Calculations on alpha-AlF₃ (R3̄c) with optB88-vdW yield a volume of 10 Å³/atom. Experiment gives it a volume of 10.90 Å³/atom (diffraction).
With PBEsol, we obtain for Ta₄CN (P31m) a volume of 13 Å³/atom.
With r²SCAN+rVV10, we obtain for PtWS₂Se₂ (C2/m) (at a pressure of 3 GPa) a volume of 19 Å³/atom.
Calculations on Ba₃SrZr₂O₈ (barium strontium zirconium oxide) (Amm2) (uniaxial strain ∥ [001]: -1.5%) with PBEsol yield a volume of 16 Å³/atom.